Simulation summary

SbSI (P21/m), -0.5% uniaxial strain along [100] by rev-vdW-DF2 => σ_uniaxial (tensile > 0) -0.127 GPa
Ge₅Si₃ (P3m1), at 2 GPa by PBEsol => volume per atom 21 A^3/atom
PtCaO₂ (R3̄m) by PBEsol => in-plane ρ0 × λ (⊥ c) 10.28 10⁻¹⁶ Ω m²
VCo2NiSi8 (P4/mmm), at 4 GPa by PBEsol => unit-cell edge length a 5.188 Å, c-axis lattice parameter 5.838 Å, calculated density 4.779 g/cc, nearest-neighbor distance averaged over all atoms 2.301 Å, average distance from the V site to its 8 nearest neighbors 2.418 Å
ThPt₂Ge₂ (P4/nmm) by PET-OMat-S (machine-learned potential) => volume per atom 19 A^3/atom
Mo₂S₂SeTe (P3m1) by rVV10 (remark: doubtful) => me* 0.76 m0
La₂NiLiSb₄ (P4̄m2), (100) in-plane biaxial strain of +1% by PBE => volume per atom 25 A^3/atom
MgZn₅STe₅ (P3m1) by PET-MAD-S 1.6 (machine-learned potential) => volume per atom 28 A^3/atom
In₂GaAlO₆ (R3) by PBE0 => calculated minimum direct band gap 4.287 eV
Fe2Pd (I4/mmm), on the lattice of Fe2Ni by PBEsol => nearest-neighbor distance averaged over all atoms 2.351 Å, average distance from the Pd site to its 12 nearest neighbors 2.560 Å
4H-Si by vdW-DF-C09 => volume per atom 21 A^3/atom; vs measured: Si (Fd-3m): volume 20.02 Å³/atom (298 K, diffraction)
Sr₂OsH₆ (Fm3̄m) by PBEsol => volume per atom 12 A^3/atom
Ta₂TiC₃ (P3̄m1), uniaxial [0001] strain of -1.5% by PET-OMAD-S (machine-learned potential) => volume per atom 11 A^3/atom
6H-SiC (P63mc), started as P63mc by PBE+D3 => calculated E_gap 2.0 eV; vs measured: band gap 3.02 eV (6H)
Si₃Ge₂Sn (P3m1), uniaxial [0001] strain of -0.5% by GFN1-xTB (tight binding) => E_strain 0.225 meV atom⁻¹, σ_uniaxial (tensile > 0) -0.592 GPa
4H-Ge (P6₃/mmc), (0001) in-plane biaxial strain of -3% by PBE => lattice strain perpendicular to the (0001) planes 1.067 %
FeCrO₄, freestanding sheet by WC => density of states within about 0.2 eV of the Fermi energy 1.054 states/eV per atom, DOS spin polarization near EF -20.93 %, maximum local spin moment 1.824 Bohr magnetons
K₂GeBr₆ (P2₁/c) by PET-OMat-S (machine-learned potential) => E_form -1.2 eV atom⁻¹
MgZnTe₂ (P3m1) by PBEsol => calculated minimum direct band gap 1.259 eV
TaMoS₄ (P6̄m2), (0001) in-plane biaxial strain of +3%, no out-of-plane cell relaxation by PBE => density of states within about 0.2 eV of the Fermi energy 0.410 states/eV per atom
HfNbN₂ (P4/mmm) by PBE => density of states within about 0.2 eV of the Fermi energy 0.447 states/eV per atom, mean Fermi velocity ⟨vF⟩ 8.275 10⁵ m/s
NiAs-type PdTe by PET-MAD-S 1.6 (machine-learned potential) => volume per atom 22 A^3/atom; vs measured: volume 21.17 Å³/atom (diffraction)
CsSrCl3 (P1), +0.75% shear strain between [100] and [010] by HSE06@PBE => calculated E_gap 6.3 eV
Sr₂SeSO₂ (R3m) by AM05 => volume per atom 22 A^3/atom
Pb₂Mg₂SeTe₃ (Pmmm) by PBEsol => E_form -0.6 eV atom⁻¹
MgLi₂ (Fd3̄m) by LDA => density of states within about 0.2 eV of the Fermi energy 0.526 states/eV per atom
Ge2STe (Cm), +2.4% uniaxial strain along [100] by PBE (remark: doubtful) => unit-cell edge length a 7.711 Å
wurtzite InN (P6₃mc) by PBE => bulk elastic modulus 121 GPa; vs measured: bulk modulus 125.5 GPa (wurtzite, X-ray diffraction)
wurtzite GaN (P6₃mc), (0001) in-plane biaxial strain of +1.5% by MACE-MPA-0 (machine-learned potential) => E_strain 6.310 meV atom⁻¹, mean in-plane normal stress in the tension-positive convention 5.634 GPa
rhombohedral LaAlO₃ (R3̄c), (0001) in-plane biaxial strain of +1.6% by optB88-vdW => E_strain 6.638 meV atom⁻¹, mean in-plane normal stress in the tension-positive convention 6.245 GPa
B2 IrAl (Pm3̄m) by LAK => volume per atom 14 A^3/atom
B2NP (R3m) by LAK => calculated E_gap 0.9 eV